Simulation summary

[r2SCAN] LaIrGe2Sn in I4mm: calculated energy gap = 0.00 eV
[PBEsol] aluminum niobate in Pnc2, No. 30: cell volume per atom = 10.1 Å3/atom
[r2SCAN] W4C3 in I4/mmm, No. 139: cell volume per atom = 11.3 Å3/atom
[LDA] NbTa2C2 in R-3m, No. 166, same cell size and shape as NbV2C2: density of states within about 0.2 eV of the Fermi energy = 0.305 states/eV per atom
[PET-OMat-S (machine-learned potential)] Mg2Pd2Ga in Immm, No. 71: lowest zone-center optical phonon frequency (negative if imaginary) = 50.69 cm^-1
[HSE06] Pb3Sc4O9 in R-3, No. 148, same cell size and shape as Ba3Sc4O9: calculated energy gap = 3.34 eV
[rSCAN] TaNb3Ni4Ga4 in P-43m, No. 215 (remark: doubtful: the gap is so narrow that the bands may be inverted): electron effective mass m* = 0.34 m_0
[HSE06] V2MoAl in P42/mmc: density of states within about 0.2 eV of the Fermi energy = 0.699 states/eV per atom
[r2SCAN-L] Cu2Sb-type MnAlGe in P4/nmm, +2% uniaxial strain along [001], other dimensions held: magnetization M = 0.73 μB per atom [expt.: MnAlGe (P4/nmm): net moment = 0.567 μB/atom (extrapolated to 0 K, by magnetisation measurements, on a single crystal)]
[PBEsol] BaAl2GaSi in I4mm, No. 107: cell volume per atom = 21.3 Å3/atom
[LDA] ordered Co4Si0.5Ge0.5 in P4/m, No. 83: density of states within about 0.4 eV of the Fermi energy = 1.419 states/eV per atom, DOS spin polarization near E_F = -36.99 %, maximum site-projected spin moment = 1.121 Bohr magnetons
[HSE06] B1 indium nitride, uniaxially strained by -1% along [111]: lattice parameter along the a axis = 4.630 Å, calculated density = 8.623 g cm⁻³, average distance from each atom to its closest neighbor = 2.315 Å, minimum first-shell distance around N = 2.315 Å, longest N–X distance (X = first-shell neighbor) = 2.315 Å, strain averaged over the two transverse directions = 0.214 % [expt.: unstrained InN (wurtzite, P63mc): density = 6.99 g/cm³]
[HSE06] AlB4N5 in I-4m2: calculated lowest direct bandgap = 5.092 eV
[r2SCAN] Ta5Ru in Cmmm (remark: without LO-TO splitting): highest Γ-point phonon frequency = 200 cm^-1
[LAK] cubic copper nitride, +1.5% (001) biaxial strain: total energy per atom referenced to zero strain = 3.397 meV/atom, mean in-plane stress σ_∥ (positive = tensile) = 2.908 GPa
[r2SCAN] In4PSb3 in R3m: lattice parameter along the a axis = 4.523 Å, cell length c = 44.38 Å, calculated density = 5.420 g cm⁻³, average distance from each atom to its closest neighbor = 2.729 Å, minimum first-shell distance around Sb = 2.799 Å, longest Sb–X distance (X = first-shell neighbor) = 2.843 Å
[rVV10] phosphorus in P2/m, No. 10 (remark: without LO-TO splitting): highest Γ-point phonon frequency = 449 cm^-1 [expt.: P (orthorhombic A17 black phosphorus, Cmce): highest zone-centre phonon = 467 cm⁻¹ (Raman)]
[r2SCAN] HgZn3Se2Te2 in R3m, No. 160: lowest zone-center optical phonon frequency (negative if imaginary) = 19.59 cm^-1
[PBEsol] LaRh2P2 in I4/mmm: basal-plane ρλ = 11.93 10⁻¹⁶ Ω m², product of resistivity and electron mean free path along the c direction = 10.29 10⁻¹⁶ Ω m², Hill-averaged Poisson ratio = 0.326, longitudinal acoustic velocity (polycrystalline average) = 4.488 km/s, S-wave velocity of the polycrystalline material = 2.280 km/s, Θ_D (elastic) = 295.9 K
[PET-MAD-S 1.6 (machine-learned potential)] Ti2TaAl3 in Cmmm, No. 65: lowest zone-center optical phonon frequency (negative if imaginary) = 183.8 cm^-1
[r2SCAN] CaAl2Te4 in P4/nbm, No. 125: cell volume per atom = 32.0 Å3/atom
[optB88-vdW] In2Al3As4P in R3m, No. 160: calculated lowest direct bandgap = 0.738 eV
[r2SCAN] CoNi2Ga in P4/mmm, -3% uniaxial strain along [001], other dimensions held: average distance from each atom to its closest neighbor = 2.470 Å, minimum first-shell distance around Ni = 2.470 Å, longest Ni–X distance (X = first-shell neighbor) = 2.552 Å
[PBEsol] Ba2MgCdAu4Zn2 in C222, No. 21: longitudinal acoustic velocity (polycrystalline average) = 2.985 km/s, S-wave velocity of the polycrystalline material = 1.349 km/s, Θ_D (elastic) = 158.5 K
[r2SCAN+D3(BJ)] gallium(II) sulfide in R3m, No. 160, +3% (0001) biaxial strain: total energy per atom referenced to zero strain = 16.51 meV/atom, mean in-plane stress σ_∥ (positive = tensile) = 4.023 GPa
[PBEsol] LuScN2 in Cmmm, No. 65 (remark: without LO-TO splitting): highest Γ-point phonon frequency = 562 cm^-1
[HSE06] BaCd2CuO4 in Amm2, No. 38: density of states within about 0.4 eV of the Fermi energy = 0.220 states/eV per atom, maximum zone-centre phonon frequency ω_max of the modelled cell = 621.7 cm^-1
[PBEsol] Cu2InGaS4 in I-42m, No. 121: elastic stiffness c33 = 106.3 GPa, elastic stiffness c44 = 42.98 GPa, Hill-averaged Poisson ratio = 0.330, longitudinal acoustic velocity (polycrystalline average) = 5.147 km/s, S-wave velocity of the polycrystalline material = 2.591 km/s, Θ_D (elastic) = 321.6 K
[r2SCAN] Ba10CaLa in I4/mmm, No. 139, +1% (100) biaxial strain: cell volume per atom = 60.7 Å3/atom
[MACE-MPA-0 (machine-learned potential)] Ga2AlAs2Sb5 in R3m: compression modulus = 38 GPa
[GW (G0W0@HSE06)] MgHg2Te3 in Imm2, No. 44, P = 6 GPa: calculated energy gap = 1.66 eV
[PBEsol] ZnCd3C4N8 in R-3m, No. 166: compression modulus = 103 GPa